First-principles data

r²SCAN gives Cu$_3$Ga$_7$Se$_{12}$ (No. 8) a cell volume per atom of 23.5 Å³/atom.
Experiment gives MgGeF6·6H2O (P21/c) a volume of 10.17 Å³/atom (diffraction). r²SCAN+rVV10 predicts that MgGeF$_6$·6H$_2$O (No. 14) has a cell volume per atom of 9.7 Å³/atom.